DFT results

1. FeMoB2 [Pnma, No. 62]: SevenNet-l3i5 (machine-learned potential) (remark: without LO-TO splitting) highest-frequency Γ mode without LO–TO splitting 789 cm^-1
2. ordered NaIn0.5Al0.5Se2 [I-4, No. 82]: r2SCAN (remark: without LO-TO splitting) highest-frequency Γ mode without LO–TO splitting 364 cm^-1
3. CO2 [P42/mnm], at 1 GPa: LDA (remark: without LO-TO splitting) highest-frequency Γ mode without LO–TO splitting 2390 cm^-1 [observed: CO2 (alpha-CO2 (cubic), Pa-3): highest zone-centre phonon = 2344 cm⁻¹ (film, 65 K, infrared transmission spectroscopy)]
4. Pt2Co3Fe3 [P4mm, No. 99]: MACE-MPA-0 (machine-learned potential) (remark: without LO-TO splitting) highest-frequency Γ mode without LO–TO splitting 241 cm^-1
5. Pt3Co2IrMo2 [Pmm2, No. 25]: PET-OMat-S (machine-learned potential) (remark: without LO-TO splitting) highest-frequency Γ mode without LO–TO splitting 231 cm^-1
6. CuLaSeSO8 [P3m1, No. 156]: SevenNet-l3i5 (machine-learned potential) (remark: without LO-TO splitting) highest-frequency Γ mode without LO–TO splitting 1038 cm^-1
7. TaHf [Pm-3m, No. 221], -2.25% (001) biaxial strain: r2SCAN (remark: without LO-TO splitting) highest-frequency Γ mode without LO–TO splitting 142 cm^-1
8. AgPdLa2O6 [R-3, No. 148]: SevenNet-l3i5 (machine-learned potential) (remark: without LO-TO splitting) highest-frequency Γ mode without LO–TO splitting 514 cm^-1
9. ordered Mg1.5Zn0.5PbS2Se [P1, No. 1]: PET-OMAD-S (machine-learned potential) (remark: without LO-TO splitting) highest-frequency Γ mode without LO–TO splitting 374 cm^-1
10. Zn6HgS7 [R3m, No. 160]: Stillinger-Weber (force field) (remark: without LO-TO splitting) highest-frequency Γ mode without LO–TO splitting 467 cm^-1
11. CuAg2Co3 [C2/m, No. 12]: SevenNet-0 (machine-learned potential) (remark: doubtful: it relaxed to a cell whose proportions differ from the given one's by over 8%; without LO-TO splitting) highest-frequency Γ mode without LO–TO splitting 265 cm^-1
12. B2 W0.5Mo0.5 [Pm-3m, No. 221], under biaxial strain of +2% in the (001) plane, other dimensions fixed: PBEsol (remark: without LO-TO splitting) highest-frequency Γ mode without LO–TO splitting 173 cm^-1
13. Rb2AgAuH6 [I4/mmm]: PET-MAD-S 1.6 (machine-learned potential) (remark: without LO-TO splitting) highest-frequency Γ mode without LO–TO splitting 1900 cm^-1
14. orthorhombic SiSe2 [Ibam, No. 72], +1.5% (001) biaxial strain: LDA (remark: without LO-TO splitting) highest-frequency Γ mode without LO–TO splitting 504 cm^-1 [observed: unstrained SiSe2 (bulk chain structure of edge-sharing tetrahedra, Ibam): highest zone-centre phonon = 515 cm⁻¹ (Raman)]
15. ScYTe [P4/nmm, No. 129]: PET-MAD-S 1.6 (machine-learned potential) (remark: without LO-TO splitting) highest-frequency Γ mode without LO–TO splitting 276 cm^-1
16. Cu6CaGe2 [P4/mmm, No. 123]: HSE06 (remark: without LO-TO splitting) highest-frequency Γ mode without LO–TO splitting 240 cm^-1